First-principles data

1. Co2AlC in P4/mmm, no. 123: r2SCAN calculated band gap 0.00 eV
2. SrSiAs2 in I-42d, no. 122: HSE06+D3 calculated band gap 1.28 eV
3. AuSO4 in Pbca, no. 61: HSE06+D3 calculated band gap 3.24 eV
4. NiTi(PO4)2 in P21/c, no. 14: r2SCAN+U calculated band gap 2.23 eV
5. WZ InAs, start: HSE06: GW (G0W0@HSE06) calculated band gap 0.59 eV [measured: InAs (wurtzite, P63mc): band gap = 0.44 eV (nanostructure, 300 K, polarized photocurrent spectroscopy)]
6. orthorhombic As2O5: HSE06 calculated band gap 3.76 eV
7. Heusler Pd2MnSn: r2SCAN calculated band gap 0.00 eV
8. Cs20IrAs3S16F8 in Amm2, no. 38: HSEsol calculated band gap 1.84 eV
9. AgNb2O6 in Pbcn, no. 60: HSE06 calculated band gap 2.02 eV
10. CuTe in P3m1, no. 156: r2SCAN calculated band gap 0.00 eV
11. LaSc7In8F48 in R-3, no. 148: PBEsol calculated band gap 5.86 eV
12. Li2CdTe2 in P3m1, no. 156: r2SCAN+rVV10 calculated band gap 1.65 eV
13. PdZr2S4 in C2/m, no. 12: HSE06 with spin-orbit coupling calculated band gap 1.00 eV
14. PbNiO2 in Imma, no. 74: HSE06 calculated band gap 1.50 eV
15. GaAsO4 in I-4: HSE06 calculated band gap 5.66 eV
16. LiTa3O8 in P21/c: DD-r2SCANH with spin-orbit coupling calculated band gap 5.96 eV